At the r2SCAN level, AgBiO3 (silver bismuthate) [C2/m, monoclinic] shows a mass per unit volume of 7.921 g/cm³, an avg. NN distance rNN of 2.162 Å, an a of 5.718 Å, a b-axis lattice constant of 9.785 Å, a lattice parameter c of 6.095 Å and an angle β between the conventional lattice vectors a and c of 116.2 deg. In the lab, AgBiO3 (ilmenite-type, R-3) shows a density of 8.18 g/cm³ (296 K, from unit cell, neutron powder diffraction).

At the r2SCAN level, MgZrF6 [Fm-3m] shows a mass per unit volume of 3.000 g/cm³, an avg. NN distance rNN of 1.982 Å, an a of 7.980 Å and a mean Zr-site bond distance (CN = 6) of 2.012 Å.

According to r2SCAN, KCu2As2 [I4/mmm] has a mass per unit volume of 5.616 g/cm³, an avg. NN distance rNN of 2.643 Å, an a of 4.271 Å, a lattice parameter c of 10.24 Å and a mean Cu-site bond distance (CN = 4) of 2.482 Å.

At the r2SCAN level, C3Si2 [I41/amd, tetragonal] shows a mass per unit volume of 3.277 g/cm³, an avg. NN distance rNN of 1.726 Å, an a of 2.797 Å, a lattice parameter c of 23.89 Å and a mean C-site bond distance (CN = 4) of 1.713 Å.

According to HSE06, ZnCd4Se5 [I-4, tetragonal] has a mass per unit volume of 5.453 g/cm³, an avg. NN distance rNN of 2.567 Å, an a of 9.564 Å, a lattice parameter c of 6.058 Å and a mean Zn-site bond distance (CN = 4) of 2.482 Å.

At the r2SCAN level, Sn4Ge2Si3C3 [Cm, monoclinic] shows a mass per unit volume of 5.216 g/cm³, an avg. NN distance rNN of 2.200 Å, an a of 6.545 Å, a b-axis lattice constant of 11.34 Å, a lattice parameter c of 6.352 Å and an angle β between the conventional lattice vectors a and c of 90.02 deg.

At the r2SCAN level, Co4Al4SiGe3 [I4mm, tetragonal] shows a mass per unit volume of 5.891 g/cm³, an avg. NN distance rNN of 2.413 Å, an a of 5.515 Å, a lattice parameter c of 10.93 Å, an average bond length from Ge to its 10 closest atoms of 2.627 Å and an average bond length from Si to its 10 closest atoms of 2.583 Å.

At the rVV10 level, NbVS3Te [P3m1, trigonal] shows a mass per unit volume of 4.858 g/cm³, an avg. NN distance rNN of 2.500 Å, an a of 3.404 Å, a lattice parameter c of 12.53 Å and a mean Nb-site bond distance (CN = 6) of 2.511 Å.

At the r2SCAN level, Ca2CuO3 [Immm] shows a mass per unit volume of 4.248 g/cm³, an avg. NN distance rNN of 2.052 Å, an a of 3.255 Å, a b-axis lattice constant of 3.794 Å, a lattice parameter c of 12.14 Å and a mean Ca-site bond distance (CN = 7) of 2.457 Å. When it is measured, the density is 4.21 g/cm³ (single crystal, X-ray density) and a = 3.259, b = 3.779, c = 12.239 Å (diffraction, on the paper's own axes).

At the r2SCAN level, LaY3Co4 [Imm2, orthorhombic] shows a mass per unit volume of 6.213 g/cm³, an avg. NN distance rNN of 2.569 Å, an a of 4.673 Å, a b-axis lattice constant of 9.124 Å, a lattice parameter c of 8.041 Å and an average bond length from La to its 6 closest atoms of 2.948 Å.

According to r2SCAN, Sc2Pt4Cu2B [I4/mmm] has a mass per unit volume of 12.75 g/cm³, an avg. NN distance rNN of 2.260 Å, an a of 5.781 Å, a lattice parameter c of 7.858 Å and a mean first-shell distance at the Pt site of 2.090 Å.

According to r2SCAN, Cu2CdSnTe2S2 [Fmm2, orthorhombic] has a mass per unit volume of 5.523 g/cm³, an avg. NN distance rNN of 2.451 Å, an a of 8.355 Å, a b-axis lattice constant of 8.376 Å, a lattice parameter c of 11.64 Å and an average bond length from Te to its 4 closest atoms of 2.679 Å.